At the r²SCAN+D3(BJ) level, the hafnium oxide HfO3 in Cmcm, no. 63 shows a unit-cell edge length a of 3.995 Å, a length of lattice vector b of 14.40 Å, a cell parameter along the c axis of 3.208 Å, a ρ_calc of 8.154 g/cm3, a mean nearest-neighbour distance of 1.823 Å and a minimum distance from O to its nearest neighbors of 1.505 Å.
At the hybrid DFT (HSE06) level, the barium scandium aluminum oxide BaScAlO4 in Imma, no. 74 shows a unit-cell edge length a of 6.221 Å, a length of lattice vector b of 6.656 Å, a cell parameter along the c axis of 9.183 Å, a ρ_calc of 4.773 g/cm3 and a mean nearest-neighbour distance of 2.068 Å.
At the DFT (PBEsol) level, the chromium titanium hafnium nitride CrTi2HfN4 in Cmmm, no. 65 (+0.5% uniaxial strain along [010]) shows a unit-cell edge length a of 5.914 Å, a length of lattice vector b of 8.521 Å, a cell parameter along the c axis of 3.045 Å, a ρ_calc of 8.272 g/cm3, a mean nearest-neighbour distance of 2.102 Å and a minimum distance from Ti to its nearest neighbors of 2.123 Å.
At the DFT (r2SCAN) level, Hf2CoNiSi2Ge2 in Pm (Pm order with 75% unlike pairs) shows a unit-cell edge length a of 5.535 Å, a length of lattice vector b of 3.784 Å, a cell parameter along the c axis of 6.233 Å, a ρ_calc of 9.516 g/cm3 and a mean nearest-neighbour distance of 2.423 Å.
At the DFT (PBEsol) level, ZrTi2Zn3 in P4/mmm shows a unit-cell edge length a of 3.153 Å, a cell parameter along the c axis of 9.549 Å, a ρ_calc of 6.701 g/cm3 and a mean nearest-neighbour distance of 2.707 Å.
According to DFT (PBEsol), the In-Sn-Bi compound In9SnBi2 in P4/mmm, no. 123 has a unit-cell edge length a of 4.563 Å, a cell parameter along the c axis of 15.47 Å, a ρ_calc of 8.094 g/cm3 and a mean nearest-neighbour distance of 3.226 Å.
At the DFT (PBEsol) level, Mn3Si4 in I4/mmm (no spin) shows a unit-cell edge length a of 2.873 Å, a cell parameter along the c axis of 18.41 Å, a ρ_calc of 6.058 g/cm3 and a mean nearest-neighbour distance of 2.362 Å.
At the DFT (r2SCAN) level, Ti5In4Ga in P4/mmm (-3% uniaxial strain along [110]) shows a unit-cell edge length a of 2.917 Å, a cell parameter along the c axis of 21.27 Å, a ρ_calc of 7.055 g/cm3, a mean nearest-neighbour distance of 2.864 Å, a minimum distance from Ti to its nearest neighbors of 2.739 Å and a longest Ti–X distance (X = first-shell neighbor) of 3.065 Å.
Measurements on C6H12 (P21/c) find a = 5.393 Å (single crystal, 110 K, single-crystal X-ray diffraction, on the paper's own axes). According to HSE06+D3, C6H12 in P2_1/c, no. 14 has a unit-cell edge length a of 5.269 Å, a length of lattice vector b of 11.00 Å, a cell parameter along the c axis of 10.20 Å, a ρ_calc of 1.024 g/cm3, a mean nearest-neighbour distance of 1.093 Å and an angle between the a and c axes of the conventional cell of 112.6 °.
According to DFT (r2SCAN), VBaO2H in P4/mmm, no. 123 has a unit-cell edge length a of 3.994 Å, a cell parameter along the c axis of 3.907 Å, a ρ_calc of 5.896 g/cm3 and a mean nearest-neighbour distance of 2.139 Å.
According to DFT (PBEsol), the Pt-Ni compound Pt7Ni2 in P-31m, no. 162 (spins ferromagnetic) has a unit-cell edge length a of 4.715 Å, a cell parameter along the c axis of 6.624 Å, a ρ_calc of 19.31 g/cm3 and a mean nearest-neighbour distance of 2.654 Å.
Experimentally, unstrained NiSrO3 (P63/mmc) has a = 5.355, c = 4.86 Å. At the hybrid DFT (HSE06) level, 2H-NiSrO3 (+1.5% uniaxial strain along [1-100]) shows a unit-cell edge length a of 5.439 Å, a cell parameter along the c axis of 4.727 Å, a ρ_calc of 5.380 g/cm3, a mean nearest-neighbour distance of 2.015 Å, a minimum distance from Sr to its nearest neighbors of 2.685 Å and a longest Sr–X distance (X = first-shell neighbor) of 2.934 Å.